At the DFT-PBEsol level, the (11-20) facet of wurtzite SiC (7.7 Å thick hydrogen-passivated film) (remark: doubtful: it includes the strain energy of another functional's geometry) shows a surface energy relative to the bulk and H2 molecules of -0.004 J/m². According to SevenNet-l3i5 (machine-learned potential), NbAs2 (No. 12) has a volume of 18 Å³ per atom. In the lab, it shows a volume of 18.01 Å³/atom (295 K, diffraction). According to DFT-PBE, Ba2SrSn3O9 (No. 164) has a density of 6.678 g/cm³, a mean distance to the nearest neighbour of 2.242 Å, a lattice constant a of 5.871 Å, a lattice constant c of 7.183 Å, a mean distance from Ba to its 12 nearest neighbours of 2.944 Å and a mean distance from Sr to its 12 nearest neighbours of 2.916 Å. At the DFT-r2SCAN level, the (110) facet of WMo4 (No. 87) (4.9-Å-thick slab) shows a work function of 3.9 eV. According to DFT-PBE, the (11-20) surface of Cd5STe4 (R3m) (8.9 Å film) has a theoretical smallest direct gap of 1.575 eV. At the PW91 level, the (010) surface of TaNbAsP (Imm2) (3.4 Å film) (remark: doubtful: it includes the strain energy of another functional's geometry) shows a surface energy of 1.8 J/m². At the revPBE+D3(BJ) level, a neutral In vacancy in In2PAs (P-4m2) (32-atom cell) (remark: doubtful) shows a net spin moment of the cell of 0.000 μB and a largest spin moment on one atom of 0.000 μB. According to DFT-PBE, YAuH2O4 (No. 6) has a density of states within about 0.4 eV of the Fermi level of 0.322 states/eV per atom. At the DFT-r2SCAN level, substitutional oxygen on the nitrogen site (site 2 of 3) in Hf3CN2 (No. 10) (on 1 of 8 sublattice sites) shows a density of states within about 0.4 eV of the Fermi level of 0.257 states/eV per atom. According to vdW-DF-C09, A-type Lu2O3 (P-3m1) has a volume of 13 Å³ per atom. As measured, Lu2O3 (I213) has a volume of 13.94 Å³/atom (diffraction). According to DFT-PBEsol, the (010) surface of Ni2GeSi (P21/m) (6.7 Å film) has a work function of 4.7 eV. According to DFT-PBEsol, the (110) facet of eta-AuSn4 (No. 68) (11.5-Å-thick slab) has a theoretical band gap of 0.0 eV. At the PBE+D3 level, the (100) surface of cristobalite-type BAsO4 (I-4) (9.0 Å film) shows an ionization energy of 8.5 eV. According to optB88-vdW, tetragonal WSi2 (I4/mmm) has a density of states within about 0.4 eV of the Fermi level of 0.123 states/eV per atom. According to DFT-PBE, substitutional cadmium on the indium site (site 3 of 3) in In3GaAs4 (No. 160) (on 1 of 12 sublattice sites) has a lattice constant a of 4.284 Å, a lattice constant c of 42.27 Å, a mean distance from the doped site to its 4 nearest neighbours of 2.634 Å and a change in volume per atom of -0.273 %. At the DFT-PBEsol level, the (11-20) facet of NbMoN2 (No. 187) (7.3-Å-thick slab) shows a density of states within about 0.2 eV of the Fermi level of 0.410 states/eV per atom.